DFT results

According to r2SCAN meta-GGA, ordered Sr0.5Ca1.5Pt in Pmc2_1 has a bare plasma frequency ωpl of 2.49 eV, a square root of the mean-square Fermi velocity of 4.53 ×10⁵ m/s, a ρ0λ product of 37.6 ×10⁻¹⁶ Ω m², a lowest free-carrier plasma energy of 2.48 eV, an ωp,max of 2.51 eV and a ρλ along the most favorable axis of 36.7 ×10⁻¹⁶ Ω m². According to r2SCAN shifted to the HSE06 gap, Ba2(HF)3(AsF6)(BF4)2F in P6_3/mmc has an index of refraction at 589 nm for light polarized perpendicular to the c-axis of 1.38 and a c-axis refractive index at 589 nm of 1.37. According to HSE06 hybrid DFT, Rb4CdSi2O7 in P-1 has a calculated minimum vertical gap between the valence and conduction bands of 4.03 eV and a calculated band gap with SOC of 3.89 eV. At the r2SCAN meta-GGA level, LaNiRhSnSb in P4/nmm shows a color coordinate L* of 76, a CIELAB a* of 1, a b* coordinate in CIELAB colour space of 6 and a CIE 1976 a,b chroma of 6. At the r2SCAN meta-GGA level, Zr3In2Al in P4/mmm shows a K0 of 103 GPa. According to r2SCAN meta-GGA, Ca2IrCuAl in Imm2 has a closest Ir–Al contact distance of 2.45 Å, a closest Cu–Al contact distance of 2.57 Å and a closest Ca–Cu contact distance of 3.04 Å. According to r2SCAN meta-GGA, CsPaTeO6 in Imma has a cesium electric field gradient (Vzz) of 1.99 ×10²¹ V/m², an EFG asymmetry parameter η at the Cs site of 0.05, a magnitude of CQ(Cs) of 0.165 MHz, a highest-frequency Cs NQR line of 0.035 MHz, a protactinium electric field gradient (Vzz) of 28.9 ×10²¹ V/m² and an EFG asymmetry parameter η at the Pa site of 0.90. According to r2SCAN meta-GGA, Ba2AgAu6Sn in C2/m has a calculated band gap with SOC of 0.00 eV. At the HSE06 hybrid DFT level, BaSr2SnS4 in Imma shows a calculated electronic band gap of 2.72 eV. At the r2SCAN meta-GGA level, Ta2BS in P6_3/mmc shows a (ρλ)_max (worst transport axis) of 18.3 ×10⁻¹⁶ Ω m². At the r2SCAN+U+rVV10 level, MnNpI6 in P-31m shows a mean Bader basin volume V_Bader of Mn of 13.5 Å³, a mean Bader basin volume V_Bader of Np of 21.0 Å³ and a mean Bader basin volume V_Bader of I of 48.1 Å³. According to r2SCAN meta-GGA, Rb2PaTaO6 in P4mm has a hole effective mass mh* in the (001) plane of 1.9 m_0. According to r2SCAN meta-GGA, Sr2IrInC in P4/mmm has a closest Ir–C contact distance of 1.94 Å, a closest Sr–C contact distance of 2.78 Å and a closest Sr–In contact distance of 3.39 Å. At the r2SCAN meta-GGA level, WCrIr6 in P4/mmm shows a W local moment of 0.18 Bohr magnetons and a Cr local moment of 2.63 Bohr magnetons. According to r2SCAN meta-GGA, magnesium orthotitanate in Pbam has an E_form of -3.10 eV/atom. Experimentally, Mg2TiO4 (alloy, Fd-3m) has a formation enthalpy of -3.203 eV/atom (298 K, quoted from thermochemical tables). According to r2SCAN meta-GGA, CaGa3CmO7 in P2_1 has a Cm 5f orbital occupancy per atom of 7.1, an occupied Cm 5f band center relative to the VBM of -0.67 eV, an O 2p electron count per atom (filled states) of 5.0 and an occupied O 2p band center relative to the valence band maximum of -2.31 eV.